Experimentally, TaAl3 (I4/mmm) has a volume of 15.75 Å³/atom (293 K, diffraction). We ran DFT-PBE on D022 tantalum trialuminide (space group I4/mmm) and found that its cell volume per atom is 16 Å³ per atom.

We ran optB88-vdW on AgCu2Ga intermetallic (space group F-43m) and found that its cell volume per atom is 14 Å³ per atom.

We ran DFT-r2SCAN on RuCoNi2 (space group F-43m) and found that its near-Fermi-level density of states (DOS, window half-width ≈ 0.2 eV) is 0.873 states/eV per atom, its average v_F is 2.314 10⁵ m/s, its spin polarization near E_F is -66.11 % and its largest local magnetic moment (spin contribution) is 2.101 μB.

When TiMoS2Se2 (space group Pm) is calculated with PBE+D3(BJ), the cell volume per atom is 19 Å³ per atom.

As measured, Mg0.5Zn0.5O (alloy, P63mc) has a band gap of 4.5 eV (film). We ran WC on ordered Mg0.5Zn0.5O (space group R-3m) (-1.5% (0001) biaxial strain) and found that its computed VBM–CBM gap is 2.4 eV.

We ran PET-OMAD-S+D3(BJ) (machine-learned potential) on dicesium tin hexaiodide (space group Fm-3m) (under uniaxial strain of -2% in the [001] direction) and found that its lowest Γ-point phonon frequency excluding acoustic modes (imaginary reported as negative) is 10.57 1/cm.

When CoSi2 (Fm-3m) at ambient pressure is measured, the volume is 12.87 Å³/atom (diffraction). We ran LAK on fluorite-type CoSi2 (space group Fm-3m) (at 15 GPa) and found that its cell volume per atom is 12 Å³ per atom.

When Ba5Ge3H (space group I4/mcm) is calculated with PBE+D3(BJ) (remark: doubtful), the near-Fermi-level density of states (DOS, window half-width ≈ 0.4 eV) is 0.470 states/eV per atom.

We ran DFT-r2SCAN on an ultrathin sheet of ordered GaSe0.25S0.75 (+0.8% in-plane uniaxial strain perpendicular to the shortest lattice vector) and found that its unit-cell edge length a is 3.639 angstrom, its b-axis lattice constant is 6.355 angstrom, its average distance from each atom to its closest neighbor is 2.356 angstrom, its z_max − z_min of the atomic positions is 4.690 angstrom, its smallest first-neighbour distance of sulfur is 2.334 angstrom and its longest center-to-vertex distance in the S coordination polyhedron is 2.357 angstrom.

When YAgSTe (space group Pmm2) (-2% biaxial strain in the (001) plane) is calculated with PBE0@PBE, the computed VBM–CBM gap is 1.6 eV.

In experiments on CaCd2P2 (P-3m1) at ambient pressure, the band gap is 1.58 eV (powder, photoluminescence). When calcium cadmium phosphide (CaCd2P2) (space group P-3m1) (at p = 6 GPa) is calculated with HSE06@PBE, the computed E_g^dir is 1.963 eV.

We ran DFT-PBE on hafnium tungsten oxide (HfWO4) (space group Pc) (+0.5% (001) biaxial strain) and found that its longest center-to-vertex distance in the W coordination polyhedron is 2.182 angstrom and its strain perpendicular to the (001) plane is -0.499 %.